formula & symmetry & system & method & remark & result & lab value \\
\hline
Ir2NiCuAl4 & Cmmm & - & HSE06 hybrid DFT & - & average DOS within approximately ±0.2 eV of the Fermi level 0.218 states/eV per atom; arithmetic mean of the Voigt and Reuss shear moduli 88.50 GPa; Young's modulus (Voigt–Reuss–Hill average) 229.5 GPa; Poisson's ratio ν$_H$ in the Hill approximation 0.297; aggregate compressional wave velocity V$_P$ 5.568 km s⁻¹; speed of sound (shear waves, polycrystal) 2.994 km s⁻¹ & - \\
Hg$_2$SeTe & P3m1 & under uniaxial strain of +0.75% in the [1-100] direction & Stillinger-Weber (force field) & - & lowest ω$_{opt}$(Γ) (< 0 if imaginary) 27.87 cm^-1 & - \\
monoclinic WZnO$_4$ & - & +2% uniaxial deformation along [010], cell otherwise fixed & DD-RSH-CAM & - & computed direct band gap 5.759 eV & - \\
Bi$_2$Ba$_2$O$_2$Te$_2$S & C2/m & - & TPSS & doubtful: it includes the strain energy of another functional's geometry & ΔH$_{mix}$ relative to Ba$_2$Bi$_2$O$_2$S$_3$ (C2/m) and Ba$_2$Bi$_2$O$_2$Te$_3$ (C2/m) -16.03 meV/atom & - \\
AlZn$_2$Cd$_3$ & Cmmm & - & DFT (PBEsol) & - & lowest ω$_{opt}$(Γ) (< 0 if imaginary) -34.64 cm^-1 & - \\
Cr$_2$S$_3$Se & P3m1 & - & LDA+U & - & lowest ω$_{opt}$(Γ) (< 0 if imaginary) 21.78 cm^-1 & - \\
Ag$_8$CuCo & Cmmm & constrained to the CoCuPt$_8$ lattice & r2SCAN meta-GGA & - & lowest ω$_{opt}$(Γ) (< 0 if imaginary) 85.10 cm^-1 & - \\
PdAg$_2$F$_3$Br & Amm2 & - & r2SCAN meta-GGA & - & lowest ω$_{opt}$(Γ) (< 0 if imaginary) -31.93 cm^-1 & - \\
Mo4W3Al & Pmmm & - & r2SCAN meta-GGA & - & λ$_{ep}$ 0.553; electron MFP at 300 K 4.175 nm & - \\
tetragonal AuIn$_{4}$AlTe$_{8}$ & P$\bar{4}$2m & - & r2SCAN meta-GGA & - & E$_{form}$ -0.43 eV/atom & - \\
BiMoBaO$_6$ & P312 & constrained to the BaMoSbO$_6$ lattice & r2SCAN meta-GGA & - & average DOS within approximately ±0.2 eV of the Fermi level 0.298 states/eV per atom & - \\
Zn$_7$Sb & P-6m2 & - & MACE-MPA-0 (machine-learned potential) & - & volume per atom 17.7 Å3/atom & - \\
BaNiIn & P63/mmc & - & DFT (PBEsol) & without LO-TO splitting & highest-frequency Γ mode without LO–TO splitting 177 cm^-1 & - \\
tetragonal In$_{2}$GaAlSb$_{4}$ & I$\bar{4}$2m & - & PET-MAD-S 1.6 (machine-learned potential) & - & volume per atom 32.0 Å3/atom & - \\
Ag$_3$Ni & I4/mmm & - & r2SCAN+rVV10 & - & average DOS within approximately ±0.2 eV of the Fermi level 0.455 states/eV per atom; average Fermi velocity 6.049 10⁵ m/s & - \\
PGaSO$_6$ & P312 & - & r2SCAN+D3(BJ) & without LO-TO splitting & highest-frequency Γ mode without LO–TO splitting 713 cm^-1 & - \\
LuBS3 & C2/m & on the lattice of LaBS3 & optB88-vdW & - & computed E$_{gap}$ 1.90 eV & - \\
rock-salt SnSe & Fm-3m & - & DFT (PBEsol) & without LO-TO splitting & highest-frequency Γ mode without LO–TO splitting 36 cm^-1 & - \\
Ru$_2$Ti & P-6m2 & - & DFT-LDA & - & volume per atom 13.8 Å3/atom & - \\
InAlS3 & Cc & - & HSE06 hybrid DFT & - & computed direct band gap 2.925 eV & - \\
Zn$_3$ZrTi$_2$ & P4/mmm & - & DFT (PBEsol) & - & volume per atom 15.9 Å3/atom & - \\
Cs2PbCl4Br2 & I4/mmm & - & DFT (PBEsol) & doubtful & ε$_s$ 7.5 & - \\
ZrCl$_4$ & I-42m & - & r2SCAN+D3(BJ) & - & volume per atom 31.4 Å3/atom & ZrCl4 (P2/c): volume = 27.82 Å³/atom (diffraction) \\
TaNb$_3$AsBi$_3$ & Pmm2 & - & OFR2 & - & volume per atom 21.3 Å3/atom & - \\